{"compound": "GaSbSe", "space_group": "Cm", "system": "P = 4 GPa", "method": "r²SCAN+rVV10", "atomic volume [Å³/atom]": 26.1}
{"compound": "Pd6Au5In", "space_group": "P2/m", "method": "DFT (r2SCAN)", "atomic volume [Å³/atom]": 16.4}
{"compound": "tetragonal TlInTe₂", "method": "DFT-PBEsol", "atomic volume [Å³/atom]": 31.5, "experiment": "volume 32.28 Å³/atom (diffraction)"}
{"compound": "CdTeSe₂", "space_group": "C2/m", "method": "optB88-vdW", "atomic volume [Å³/atom]": 27.7}
{"compound": "Fe3CoPtNi", "space_group": "P4mm", "method": "PET-OMat-S (machine-learned potential)", "atomic volume [Å³/atom]": 12.4}
{"compound": "BaAgPO4", "space_group": "I-4", "method": "DFT (r2SCAN)", "atomic volume [Å³/atom]": 18.7}
{"compound": "YCu₂Sn₂", "space_group": "P4/nmm", "system": "(001) plane strained biaxially by -1%", "method": "hybrid DFT (HSE06)", "atomic volume [Å³/atom]": 20.3}
{"compound": "MnOsSe₂", "space_group": "P-4m2", "method": "rev-vdW-DF2", "atomic volume [Å³/atom]": 19.9}